compound  space group  case  method  computed band gap E_g [eV]  expt.
Pd2Te  -  (001)-oriented slab, thickness ~12 Å, Ni replacing the outermost Pd atoms  DFT-LDA  0.00  -
tantalum carbide (TaC)  P-62m, No. 189  -  DFT (PBEsol)  0.00  -
ordered Ta0.375Nb0.625  Im-3m, No. 229  -  HSE12+SOC  0.00  -
CaMnNiP2  I-4m2  -  HSE06 hybrid DFT  0.00  -
As3Sc4Se  Pm-3m, No. 221  -  MS1  0.00  -
LaRbS2  R-3m, No. 166  (11-20) slab, thickness t = 4.3 Å  SCAN+rVV10  3.36  LaRbS2 (R-3m): band gap = 3.84 eV (doped, band edge in photoluminescence excitation)
Ag7Cu3  Amm2, No. 38  (010) slab, thickness t = 6.0 Å  HSE06 hybrid DFT  0.00  -
BaMgAu  P-62m  (10-10) surface, 21.0 Å film  DFT (PBEsol)  0.00  -
Hf4ZrC2N3  I4mm  -  HSE06 hybrid DFT  0.00  -
CrHf2N3  Immm, No. 71  (001) slab, thickness t = 9.2 Å  N12  0.00  -
B4PdPt5  C2, No. 5  -  HSE06 hybrid DFT  0.00  -
Nb4Si3Ta  I4/mcm, No. 140  -  HSE06 hybrid DFT  0.00  -
C3Ta2Zr  C2/c, No. 15  (010) slab, thickness t = 4.8 Å  HSE06 hybrid DFT  0.00  -
Al6NbTi  P4/mmm, No. 123  -  HSE06 hybrid DFT  0.00  -
D019 Ir3W  -  (10-10) slab, thickness t = 14.3 Å  r2SCAN meta-GGA  0.00  -
CuLaO3  Pbcm, No. 57  (110) slab, thickness t = 7.6 Å  r2SCAN+D3(BJ)  0.79  -